crystal & symmetry & theory & result & lab value \\
\hline
Be$_{2}$Ru & P6$_{3}$/mmc & r2SCAN & volumetric mass density 6.968 g/cm3; average nearest-neighbor distance ⟨d$_{NN}$⟩ 2.261 Å; a-axis lattice constant 4.323 Å; c lattice constant 7.015 Å; avg. NN distance at the Ru site (16 neighbors) 2.556 Å & - \\
ThCr2Si2-type BaRu$_{2}$As$_{2}$ & - & r2SCAN & phonon-induced electrical resistivity parallel to the basal plane at room temperature 25.43 uOhm cm; c-axis ρ$_{e}$-ph at room temperature 40.87 uOhm cm; electron-phonon coupling parameter 0.225; electron mean free path at room temperature 9.793 nm & resistivity 170 μΩ cm (polycrystal, 310 K, DC four-probe) \\